Computed values

crystal, space group, system, theory, remark, result, lab value
MgHg2ZnTe4, P3m1, -, PET-OMat-S+D3(BJ) (machine-learned potential), -, incompressibility 40 GPa, -
famatinite Cu3SbS4, I-42m, +2.4% biaxial strain in the (100) plane, r2SCAN+SOC, -, calculated bandgap 0.00 eV, "unstrained Cu3SbS4 (famatinite, I-42m): band gap 0.74 eV (298 K)"
Cu3Ti, #123, -, EAM (force field), doubtful: it relaxed to a cell whose proportions differ from the given one's by over 8%, incompressibility 72 GPa, -
AgRbSe, #129, at the lattice parameters of RbNaSe, HSE, -, calculated minimum direct energy gap 1.364 eV, -
ilmenite-type CaO3Sn, -, -, HSE06+BSE, -, index of refraction n at a wavelength of 589 nm accounting for electron-hole attraction 2.016, -
CuOSSc, #166, -, MACE-MPA-0 (machine-learned potential), without LO-TO splitting, maximum zone-center phonon frequency (no LO-TO splitting) 431 1/cm, -
Pd2ReTi3, #123, at the lattice parameters of Ti3ReNi2, r²SCAN, without LO-TO splitting, maximum zone-center phonon frequency (no LO-TO splitting) 336 1/cm, -
ordered AlP0.8As0.2, #119, P = 4 GPa, GFN1-xTB (tight binding), -, cell volume per atom 20.4 A^3/atom, -
In2Ga4PAs5, Pmm2, -1.2% uniaxial strain along [001], r²SCAN, -, E_strained − E_unstrained 0.821 meV/atom; axial stress under uniaxial loading (tensile positive) -0.894 GPa, -
SeTe2Y3, #164, -, PET-OMat-S (machine-learned potential), -, cell volume per atom 27.5 A^3/atom, -
Al3V2, #12, -, HSE, without LO-TO splitting, maximum zone-center phonon frequency (no LO-TO splitting) 380 1/cm, -
CuRhSnTi, #216, -, r²SCAN, -, cell volume per atom 15.4 A^3/atom, -
PtS4Se2Sn2, #12, +1% (100) biaxial strain, PET-OMat-S+D3(BJ) (machine-learned potential), -, cell volume per atom 22.1 A^3/atom, -
MoNb6Rh, #65, -, GGA-PBEsol, without LO-TO splitting, maximum zone-center phonon frequency (no LO-TO splitting) 257 1/cm, -
rock-salt CdS, -, uniaxial strain ε = +1.5% along [001], vdW-DF-C09, doubtful: the gap is so narrow that the bands may be crossed or inverted, calculated bandgap 0.03 eV, unstrained CdS (P63mc): band gap 2.41 eV
MoNZr, #129, -, MACE-MPA-0 (machine-learned potential), without LO-TO splitting, maximum zone-center phonon frequency (no LO-TO splitting) 543 1/cm, -
Cd2MgOS3Zn, #6, -, HSE, -, calculated bandgap 1.60 eV, -
CdOSrTe, #36, -, GGA-PBEsol, doubtful, direction-averaged optical dielectric constant 6.066; polarization-averaged long-wavelength refractive index 2.463, -
CrMoRu, #74, -, N12, -, DOS near EF (about ±0.4 eV) 0.837 states/eV per atom; maximum zone-centre phonon frequency ω_max of the modelled cell 407.5 1/cm; ΔH_mix relative to Cr2Ru (Fd-3m) and Mo2Ru (Fd-3m) 25.48 meV/atom, -
Heusler Co2GaMn, -, -, HISS, doubtful, cell volume per atom 13.9 A^3/atom, -
Nb2Ru, #69, -, GGA-PBEsol, -, cell volume per atom 16.2 A^3/atom, -
AuS2Sc, #156, -, r2SCAN+D3(BJ)-ATM, -, conduction-band effective mass 0.81 m0, -
GeO2, #72, -, r2SCAN+D3(BJ), -, static εr 6.3, "GeO2 (P42/mnm): static permittivity 14.5 (single crystal, in the basal plane, infrared reflectance)"
Ag3AuSeTe, #146, "+1.6% equibiaxial strain in (0001), other strain components zero", DFT-LDA, -, calculated bandgap 0.16 eV, -